First-principles data

At the r²SCAN level, Al8N3As4Sb [P3m1] shows a calculated E_gap of 0.00 eV.
At the mBEEF level, SrY2H8 [P4/mmm] shows a hole conductivity effective mass (directional harmonic mean) of 0.321 m₀.
According to PBEsol, Ba4Sr3MgSi4 [Pm] has an E_f of -0.38 eV atom⁻¹.
At the HSE06 level, TiMoInC [P6_3mc] shows an E_f of -0.49 eV atom⁻¹.
At the PBEsol level, YCuSi [P6_3/mmc] shows an elastic tensor component C33 of 113.5 GPa, an elastic tensor component C44 of 68.47 GPa, a Voigt-Reuss-Hill Poisson ratio ν_VRH of 0.245, a longitudinal sound velocity v_l (polycrystalline) of 5.833 km s⁻¹, a shear sound speed (polycrystalline) of 3.390 km s⁻¹ and a Debye temperature from elastic constants of 427.2 K.
According to OFR2, WMo2TaO8 [P2/m] has an electronic density of states near the Fermi level (within about 0.4 eV) of 0.434 states/eV per atom.
At the PBEsol level, BaInAlO4 [I4mm] shows an average volume per atom of 12.9 Å³ per atom.
At the r²SCAN level, V2S5 [Pmmn] shows an electron band mass of 1.30 m₀.
According to r2SCAN+D3(BJ), Nb2WTe6 [C2/m] (remark: doubtful) has an electronic density of states near the Fermi level (within about 0.2 eV) of 0.296 states/eV per atom.
According to rSCAN, YSc3In2N6 [Amm2] (-1.2% (001) biaxial strain) has a hole conductivity effective mass (directional harmonic mean) of 0.670 m₀, an energy relative to the unstrained structure of 4.247 meV per atom and an average of the two in-plane principal stresses (tension taken as positive) of -4.509 GPa.
At the MGGAC level, Ba2CoAuN [P4/mmm] (-1% (001) biaxial strain) shows an electronic density of states near the Fermi level (within about 0.2 eV) of 0.439 states/eV per atom.
According to PET-MAD-S 1.6 (machine-learned potential), Ti2NbCu6 [P6/mmm] has an average volume per atom of 13.2 Å³ per atom.
At the r²SCAN level, Sc2Y2GaN5 [R-3m] shows a bulk modulus K of 192 GPa.
According to PET-MAD-S 1.6 (machine-learned potential), Ba2GeF8 [C2/m] has a frequency of the lowest Γ-point optical mode (negative values denote imaginary frequencies) of 58.35 cm^-1.
At the r²SCAN level, In5GaAl2N2P6 [Cm] (uniaxial [001] strain of +1%) shows an energy relative to the unstrained structure of 0.719 meV per atom and a uniaxial stress σ (positive in tension) of 1.160 GPa.
According to PBEsol, UIrSb [F-43m] has an elastic tensor component C12 of 109.4 GPa, an elastic tensor component C44 of 33.40 GPa, a highest spin moment of any atom of 1.774 μB, a Voigt-Reuss-Hill Poisson ratio ν_VRH of 0.373, a longitudinal sound velocity v_l (polycrystalline) of 3.862 km s⁻¹ and a shear sound speed (polycrystalline) of 1.740 km s⁻¹.
As measured, WAlO4 (C2/m) has a volume of 9.78 Å³/atom (diffraction). According to r²SCAN, WAlO4 [Immm] has an average volume per atom of 10.2 Å³ per atom.
According to rev-vdW-DF2, Pd2Au3In3 [P-62m] (remark: doubtful: it includes the strain energy of another functional's geometry) has an E_f of -0.31 eV atom⁻¹.
According to PBEsol, CsAlS2 [R-3m] has an E_f of -1.14 eV atom⁻¹.
According to LDA, CoCuAs [F-43m] has an average volume per atom of 13.2 Å³ per atom.
According to MACE-MPA-0 (machine-learned potential), CrCo5 [Amm2] (remark: without LO-TO splitting) has a highest optical phonon frequency at Γ of 240 cm^-1.
According to r²SCAN, VHf2TaSi4 [Pmmm] (at 12 GPa) has an average volume per atom of 14.7 Å³ per atom.
At the PBEsol level, ordered GaAs0.5Sb0.5 [R3m] shows an E_f of -0.19 eV atom⁻¹.
At the LDA level, Al3GaBP5 [Cm] shows a calculated E_gap of 0.91 eV.